Simulation summary

Q: What does HSE06 give for ScSbO4 [Cmmm, orthorhombic]?
A: The Voigt–Reuss–Hill shear modulus is 102.5 GPa, the VRH-averaged elastic modulus E is 261.6 GPa, the Poisson's ratio from the Hill-averaged bulk and shear moduli is 0.276, the longitudinal acoustic velocity (polycrystalline average) is 7.822 km s⁻¹, the aggregate shear-wave velocity V_S is 4.353 km s⁻¹ and the θ_D^el is 634.0 K.

Q: What does HSE06 give for Sc3Au2CuZn3 [P-62m, hexagonal] (remark: doubtful: it includes the strain energy of another functional's geometry)?
A: The E_f is -0.6 eV per atom.

Task: estimate the r2SCAN result for the In_{Si} defect (next to 3 C and 1 Ge) in SnSi3C2Ge2 [P3m1, trigonal] (1 in 12).
Answer: energy of substitution -1.1 eV

Q: What does HSE06 give for KTaO3 [Pm-3m, cubic]?
A: The a-axis lattice constant is 3.988 Å.
In the lab, it shows a = 3.989 Å (cubic perovskite).

Task: estimate the HSE06 result for a vanadium substitutional on Al in C11b Cr2Al (1 in 9).
Answer: energy of substitution 0.0 eV

Q: What does SCAN give for TiInNi2O6 [R3]?
A: The net spin moment is 0.3 μB per atom.

Q: What does mBEEF give for a sheet of Zr3TaSe8?
A: The DOS within ~0.4 eV of E_F is 0.305 states/eV per atom.

Q: What does r2SCAN give for the Zn_{Ni} defect (10-fold site) in VNi5In [P4/mmm, tetragonal] (1 in 20)?
A: The a-axis lattice constant is 3.499 Å, the c lattice constant is 7.487 Å, the average distance from the dopant site to its 10 nearest neighbors is 2.559 Å and the relative change in mean atomic volume is 1.146 %.

Task: estimate the PBEsol result for TlCrOsO6 [P312, trigonal].
Answer: mean atomic volume 14 A^3/atom

Q: What does r2SCAN+D3(BJ)-ATM give for perovskite YGaO3 [Pnma]?
A: The calculated minimum direct energy gap is 4.876 eV.

Task: estimate the mBEEF result for the neutral In_{i} defect in InGaAl3P5 [Cm, monoclinic] (30-atom cell, from the pure elements) (remark: doubtful: it includes the strain energy of another functional's geometry).
Answer: E_f 5.1 eV

Task: estimate the HSE06 result for a neutral Sn interstitial in Sn2Si4C5Ge [P2] (48-atom cell).
Answer: calculated width of the largest electronic gap close to E_F 0.229 eV and calculated HOMO-LUMO gap 0.229 eV

Q: What does r2SCAN give for the (010) face of Sr2SiO4 [Fddd, orthorhombic] (10.2 Å film)?
A: The ionization potential (IP) is 5.0 eV.

Task: estimate the HSE06 result for the neutral V_{K} defect (8-fold site) in K2P3 [Fddd, orthorhombic] (40-atom cell, P-rich) (remark: doubtful: it includes the strain energy of another functional's geometry).
Answer: E_f 0.8 eV

Q: What does SevenNet-l3i5 (machine-learned potential) give for the neutral Pd_{Cu} defect in Pd2CuAl3 [P-3m1, trigonal] (36-atom cell, from the pure elements)?
A: The E_f is -1.2 eV.

Task: estimate the BEEF-vdW result for a neutral Mg-on-Zn antisite (site 3 of 3) in MgPd6Zn5 [Cmmm] (36-atom cell, from the pure elements) (remark: doubtful: it includes the strain energy of another functional's geometry).
Answer: E_f -0.3 eV